First-principles data

formula; symmetry; case; method; remark; result; experiment
Al2S2Se; No. 44; -; mBJ; -; effective mass of electrons 0.46 m_0; -
β-HfNBr; -; -; SCAN+rVV10; -; cell volume per atom 18.1 Å³ per atom; HfNBr (Pmmn): volume = 21.12 Å³/atom (diffraction)
ordered CuTlSe1.5S0.5; No. 5; under 4 GPa; DFT-LDA; -; cell volume per atom 22.5 Å³ per atom; -
K3VO4; No. 121; +2% equibiaxial strain in (001), other strain components zero; DFT (PBEsol); -; "strain energy Es 3.681 meV/atom; average in-plane stress (tensile positive) 1.410 GPa"; -
Cd2B; No. 164; -; PET-OMat-S (machine-learned potential); without LO-TO splitting; highest-frequency Γ mode without LO–TO splitting 561 1/cm; -
Ru2RhNiAl4; No. 25; uniaxial strain ε = -3% along [100]; r2SCAN+SOC; -; "strain energy Es 11.02 meV/atom; uniaxial normal stress (compression negative) -9.236 GPa"; -
MoAu6Zn; P4/mmm; -; MACE-MPA-0 (machine-learned potential); -; ΔHf 0.16 eV/atom; -
NaLuP2O6; No. 146; -; r2SCAN+D3(BJ)-ATM; -; calculated Eg^dir 1.967 eV; -
Rb5NaS2Te; No. 123; -; SevenNet-l3i5 (machine-learned potential); -; cell volume per atom 50.0 Å³ per atom; -
ordered AgGaS1.5Te0.5; No. 5; +1.5% equibiaxial strain in (010), other strain components zero; DFT (PBEsol); -; calculated Eg^dir 0.640 eV; -
MgTiGa2; No. 123; uniaxial strain ε = +1.6% along [001]; r2SCAN meta-GGA; -; average strain perpendicular to the loading direction -0.382 %; -
tetragonal SiS2; -; +1.6% equibiaxial strain in (100), other strain components zero; sX-LDA; -; calculated band gap Eg 3.82 eV; -